Calculations on tetragonal CoRh2Pd2 (I4/mmm) with r²SCAN yield a total magnetic moment per atom of 0.98 μ_B/atom.
Calculations on tetragonal Co4PtNi4 (I4/mmm) with EAM (force field) yield an elastic modulus C44 of 104.3 GPa, a Poisson's ratio from the Hill-averaged bulk and shear moduli of 0.337, a longitudinal wave velocity of the polycrystalline aggregate of 5.030 km s⁻¹, a polycrystalline transverse sound velocity of 2.497 km s⁻¹ and a Debye temperature ΘD from the average sound velocity of 372.3 K.
Calculations on rhombohedral PtCu6 (R-3) with HISS yield a computed energy gap of 0.00 eV.
With MACE-MPA-0 (machine-learned potential), we obtain for monoclinic ZrCo3Ge2Si2 (Pm) (remark: without LO-TO splitting) a top zone-centre optical mode of 381 cm⁻¹.
Calculations on L12 Fe3Ga (Pm-3m) (ε_[111] = +1.5%, uniaxial) with r²SCAN yield a cell volume per atom of 12.3 Å³/atom. Experiment gives unstrained Fe3Ga (Pm-3m) a volume of 12.45 Å³/atom (diffraction).
Calculations on tetragonal niobium(IV) selenide (P42/mnm) with HISS yield a near-Fermi-level density of states (DOS, window half-width ≈ 0.2 eV) of 0.426 states/eV per atom.
With GGA-PBEsol, we obtain for tetragonal Sc3CoPt2 (P4/mmm) a cell volume per atom of 16.5 Å³/atom.
Calculations on rhombohedral Sn4CdSe2Te3 (R3m) with MACE-MPA-0 (machine-learned potential) (remark: without LO-TO splitting) yield a top zone-centre optical mode of 137 cm⁻¹.
Calculations on Ca2AlSbO6 (Fm-3m) with GGA-PBEsol (remark: doubtful) yield a mh* (harmonic average over directions) of 0.917 m_e.
Calculations on trigonal RbNaMoF6 (P312) with GGA-PBEsol yield a mass density of 3.148 g/cm3, an average nearest-neighbor distance of 2.094 Å, a unit cell dimension a of 5.792 Å and an average distance from the Mo site to its 6 nearest neighbors of 1.960 Å.
With vdW-DF-C09, we obtain for trigonal Hf2Pd3Si4 (P-3m1) a near-Fermi-level density of states (DOS, window half-width ≈ 0.2 eV) of 0.433 states/eV per atom.
With HSE03, we obtain for monoclinic Co2Pt2Ni3 (C2/m) (ε_[010] = +2.4%, uniaxial) a total magnetic moment per atom of 1.12 μ_B/atom.
With r²SCAN, we obtain for tetragonal VNb9 (P4/mmm) a cell volume per atom of 17.5 Å³/atom.
With r²SCAN+SOC, we obtain for 84R-carborundum a cell volume per atom of 10.3 Å³/atom. When it is measured, the volume is 10.35 Å³/atom (diffraction).
With WC, we obtain for Pd6Cu2B (Fm-3m) a near-Fermi-level density of states (DOS, window half-width ≈ 0.2 eV) of 0.627 states/eV per atom.
With optPBE-vdW, we obtain for gamma-Nb4N3 (ε_[110] = -1.5%, uniaxial) a near-Fermi-level density of states (DOS, window half-width ≈ 0.2 eV) of 0.401 states/eV per atom.